{"compound": "cubic AlLaO3", "experiment": "volume 11.11 Å³/atom (diffraction)", "method": "r2SCAN+D3(BJ)", "volume [Å³ per atom]": 10.8}
{"compound": "willemite-II N4Si3", "system": "ε_[001] = +2%, uniaxial", "experiment": "unstrained N4Si3 (P63/m): volume 10.39 Å³/atom (200 K, diffraction)", "method": "SevenNet-0 (machine-learned potential)", "volume [Å³ per atom]": 9.8}
{"compound": "BaHf2PbS6", "space_group": "P4/mmm", "method": "PBEsol", "volume [Å³ per atom]": 23.8}
{"compound": "Co3PtS2Si", "space_group": "R-3m", "method": "PBEsol", "volume [Å³ per atom]": 13.0}
{"compound": "FeSi-type RuSi", "system": "biaxially strained by +2.4% in the (001) plane", "method": "PBEsol", "volume [Å³ per atom]": 13.2}
{"compound": "PbSnO2", "space_group": "R3m", "system": "-1.5% biaxial strain in the (0001) plane", "method": "PET-MAD-S 1.6 (machine-learned potential)", "volume [Å³ per atom]": 18.1}
{"compound": "C4Ge4HfSi7", "space_group": "P3m1", "method": "rev-vdW-DF2", "volume [Å³ per atom]": 15.1}
{"compound": "AlGaO3", "space_group": "R3c", "method": "PBEsol", "volume [Å³ per atom]": 9.3}
{"compound": "RhAl4", "space_group": "I4/m", "method": "MACE-MPA-0 (machine-learned potential)", "volume [Å³ per atom]": 14.9}
{"compound": "ordered Mg0.2Cd0.8Se", "space_group": "I-4m2", "method": "PBEsol", "volume [Å³ per atom]": 27.8}
{"compound": "ordered MoSe1.5Te0.5", "space_group": "P3m1", "method": "LDA", "volume [Å³ per atom]": 20.5}
{"compound": "tetragonal O2Zr", "system": "at 2 gigapascals", "experiment": "O2Zr (P42/nmc) at ambient pressure: volume 11.13 Å³/atom (diffraction)", "method": "PBEsol", "volume [Å³ per atom]": 11.0}
{"compound": "Bi2LiPPd4", "space_group": "P4/mmm", "method": "MACE-MPA-0 (machine-learned potential)", "volume [Å³ per atom]": 24.6}
{"compound": "ordered PtS0.5Se1.5", "space_group": "P21/m", "system": "ε_[001] = -0.5%, uniaxial", "method": "PBE+D3(BJ)", "volume [Å³ per atom]": 19.2}
{"compound": "C2TiV", "space_group": "P4/mmm", "method": "RPBE", "volume [Å³ per atom]": 9.8}
{"compound": "CoFe3NiPt", "space_group": "P3m1", "system": "biaxially strained by -2.25% in the (0001) plane", "method": "LDA", "volume [Å³ per atom]": 10.9}
{"compound": "ordered Zn0.5Hg0.5I2", "space_group": "P-4m2", "method": "PBE+D3(BJ)", "volume [Å³ per atom]": 37.7}
{"compound": "2H-SeZn", "experiment": "volume 22.39 Å³/atom (diffraction)", "method": "LDA", "volume [Å³ per atom]": 21.8}
{"compound": "ordered Ge0.125Si0.875", "space_group": "R3", "system": "biaxially strained by +0.8% in the (0001) plane", "method": "Tersoff (force field)", "volume [Å³ per atom]": 18.8}
{"compound": "ordered Sn0.25Si0.75O2", "space_group": "P-4m2", "method": "SevenNet-0 (machine-learned potential)", "volume [Å³ per atom]": 19.8}
{"compound": "InLiLu4S8", "space_group": "F-43m", "method": "optB88-vdW", "volume [Å³ per atom]": 24.0}
{"compound": "Ga2InN3", "space_group": "P3m1", "method": "PBEsol", "volume [Å³ per atom]": 12.7}
{"compound": "Co3PtNi3", "space_group": "R3m", "system": "+2% uniaxial strain along [0001]", "method": "PET-OMat-S (machine-learned potential)", "volume [Å³ per atom]": 11.9}
{"compound": "MgS", "space_group": "P63mc", "experiment": "MgS (Fm-3m): volume 17.61 Å³/atom (diffraction)", "method": "PET-OMat-S (machine-learned potential)", "volume [Å³ per atom]": 23.1}
{"compound": "K2MgHfO4", "space_group": "C2/m", "system": "-2% uniaxial strain along [001]", "method": "PET-OMat-S (machine-learned potential)", "volume [Å³ per atom]": 13.8}
{"compound": "NbS8W3", "space_group": "Imm2", "system": "biaxially strained by -2% in the (010) plane", "method": "GFN1-xTB (tight binding)", "volume [Å³ per atom]": 16.3}
{"compound": "AlGaInN3", "space_group": "Imm2", "method": "LDA", "volume [Å³ per atom]": 9.9}
{"compound": "AlGaNSb", "space_group": "Pmm2", "method": "PET-OMAD-S (machine-learned potential)", "volume [Å³ per atom]": 18.2}
{"compound": "Ga2NSb", "space_group": "Pm", "method": "PBEsol", "volume [Å³ per atom]": 18.0}
{"compound": "O6PbRu2Sn", "space_group": "P4/mmm", "system": "at 8 gigapascals", "method": "LDA", "volume [Å³ per atom]": 11.3}
{"compound": "Mn2Zn2N", "space_group": "Cmmm", "method": "MACE-MPA-0 (machine-learned potential)", "remark": "not the ground state", "volume [Å³ per atom]": 12.2}
{"compound": "BaO9Sn3Sr2", "space_group": "P4/mmm", "system": "ε_[110] = +0.8%, uniaxial", "method": "PET-OMAD-S (machine-learned potential)", "volume [Å³ per atom]": 13.6}